Simulation summary

| compound | symmetry | system | functional | remark | result | expt. |
|---|---|---|---|---|---|---|
| AuInSn intermetallic | Cm | substitutional lead impurity at the indium site (PbIn) (site 2 of 4), 1-in-12 replacement | DFT-LDA | - | density of states within about 0.4 eV of the Fermi energy 0.372 states/eV per atom | - |
| Ca2MgPt7P3 | I-4m2 | neutral Mg interstitial, 26-atom cell, from the pure elements | HSE | doubtful: it includes the strain energy of another functional's geometry | defect formation enthalpy ΔHf -0.1 eV | - |
| barium titanium fluoride (BaTiF6) | - | (11-20)-cut slab, roughly 7 Å in thickness, outermost F sites occupied by Br | DFT-LDA | - | ionization potential 7.4 eV | - |
| Sc2SbAsO6 | Pm | - | HSE | - | directionally averaged hole effective mass (harmonic mean) 2.955 m0; enthalpy of mixing ΔH_mix from the R3m end members ScAsO3 and ScSbO3 3.077 meV/atom | - |
| copper manganese gallium selenide (CuMn4GaSe8) | I-4m2 | - | GGA-PBEsol | - | density of states within about 0.4 eV of the Fermi energy 0.653 states/eV per atom; spin polarisation near the Fermi level -4.03 %; maximum atom-resolved spin moment 3.415 μB | - |
| Pt4Ag intermetallic | C2/m | - | WC | - | density of states within about 0.4 eV of the Fermi energy 1.212 states/eV per atom | - |
| manganese silicide (Mn11Si5) | Pm-3m | - | PBEsol+DMFT | - | largest local d moment surviving at long times in the paramagnet 2.263 μB; highest instantaneous on-site magnetic moment of the d electrons 2.720 μB | - |
| Ta3Nb4CN6 | P3m1 | - | GGA-PBEsol | - | formation energy -1.2 eV/atom | - |
| Sn3SeTe2 | P-3m1 | substitutional antimony impurity at the selenium site (SbSe), 1-in-4 replacement | PET-OMat-S (machine-learned potential) | - | energy of substitution 1.0 eV | - |
| Pd2AgSn4 intermetallic | R-3m | substitutional arsenic impurity at the tin site (AsSn) (10-fold site), 1-in-16 replacement | r²SCAN | - | energy of substitution 0.3 eV | - |
| CaRh6Ge3Sb | P-6m2 | - | r²SCAN | - | lattice parameter a 7.313 Å; c-axis lattice parameter 3.834 Å | - |
| In2ZnGeN4 | I-42m | (100) facet, t_film = 9.5 Å | HISS | - | calculated band-gap energy 0.7 eV | - |
| sodalite-type Al6Ca4O13 | - | substitutional silver impurity at the calcium site (AgCa), 1-in-8 replacement | HSE | doubtful: it includes the strain energy of another functional's geometry | energy of substitution 7.7 eV | - |
| Si5C7 | Pm | - | r²SCAN | - | lattice parameter a 5.305 Å; cell parameter along the b axis 3.014 Å; c-axis lattice parameter 7.485 Å | - |
| Ra2Na3AgSi2S8 | P2 | - | HSE | - | reflectance (589 nm) 14.71 %; n(589 nm) 2.244; extinction coefficient k at 589 nm 0.000; n(193 nm) 2.666; extinction coefficient k at 193 nm 1.541 | - |
| Ir12CoRu2 | I4/m | - | BEEF-vdW | - | net magnetic moment μ 0.1 μB/atom | - |
| Mn8V3FeAl4 intermetallic | Pm-3m | - | vdW-DF-cx | doubtful: it includes the strain energy of another functional's geometry | formation energy -0.3 eV/atom | - |
| TaNbO5 | P21/m | (010) surface, 9.6 Å film | GGA-PBEsol | - | electron affinity 4.1 eV | - |
| strontium manganese nickel oxide (Sr3Mn2NiO9) | P-3m1 | - | PET-OMat-S (machine-learned potential) | - | bulk modulus K 123 GPa | - |
| strontium uranium silver sulfide (Sr2UAg2S5) | C2/m | - | r²SCAN | - | net magnetic moment μ 0.2 μB/atom | - |
| GdFeO3-type MnBiO3 | - | (100) facet, t_film = 5.6 Å | r²SCAN | - | maximum atom-resolved spin moment 3.330 μB | - |
| Y2Ag2MgGa2 intermetallic | C2/m | - | r2SCAN+D3(BJ)-ATM+SOC | - | density of states within about 0.4 eV of the Fermi energy 0.524 states/eV per atom; enthalpy of mixing ΔH_mix from the C2/m end members Y2Ag2Ga3 and Y2Ag2Mg3 -22.41 meV/atom | - |
| lutetium titanium oxide (Lu2TiO5) | P2_1/m | neutral titanium self-interstitial (Ti_i), 32-atom supercell | r²SCAN | - | maximum atom-resolved spin moment 0.386 μB | - |
| Ag2GeS3 | P2_1/c | (001) facet, t_film = 11.7 Å | r²SCAN | - | ⟨dNN⟩ 2.301 Å; separation of the film's two opposite outermost atomic planes 9.919 Å; closest atom–atom distance 2.183 Å | - |
| FeAl intermetallic | Pm-3m | - | DFT-LDA | - | density of states within about 0.4 eV of the Fermi energy 1.200 states/eV per atom; spin polarisation near the Fermi level -51.33 %; maximum atom-resolved spin moment 0.667 μB | ordered moment = 0 μB (for Fe) |
| Mg8Si3Ge | Pm-3m | - | r²SCAN | - | directionally averaged hole effective mass (harmonic mean) 0.241 m0; GH 51.30 GPa; VRH Young's modulus 119.1 GPa; enthalpy of mixing ΔH_mix from the Fm-3m end members Mg2Ge and Mg2Si -0.048 meV/atom; polycrystalline Poisson's ratio ν (Hill average) 0.161; longitudinal sound velocity vl (polycrystalline) 7.437 km/s | - |
| scandium rhodium germanide (Sc4Rh7Ge6) | Im-3m | substitutional magnesium impurity at the scandium site (MgSc), 1-in-8 replacement | r2SCAN+D3(BJ)+SOC | - | density of states within about 0.4 eV of the Fermi energy 0.391 states/eV per atom | - |
| barium silver antimonide (BaAgSb) | P-6m2 | substitutional tin impurity at the antimony site (SnSb) (site 2 of 2), 1-in-12 replacement | r²SCAN | - | energy of substitution 1.1 eV | - |
| ScSbSe | P4/nmm | (110) surface, 8.0 Å film | SCAN+rVV10 | - | vacuum work function 4.0 eV | - |
| rutile HfO2 | P4_2/mnm | - | PBE0 | - | atomic volume 13 A^3/atom | HfO2 (P21/c): volume = 11.53 Å³/atom (diffraction) |
| Ga6P2As3Sb | Pmm2 | neutral vacant gallium site (VGa) (site 3 of 4), supercell size: 24 atoms, reference: pure elements | GGA-PBEsol | doubtful | defect formation enthalpy ΔHf 3.3 eV | - |
| magnesium cadmium zinc sulfide (MgCd2Zn4S7) | Cm | neutral vacant sulfur site (VS) (site 1 of 7), supercell size: 28 atoms, reference: pure elements | r²SCAN | - | defect formation enthalpy ΔHf 4.2 eV | - |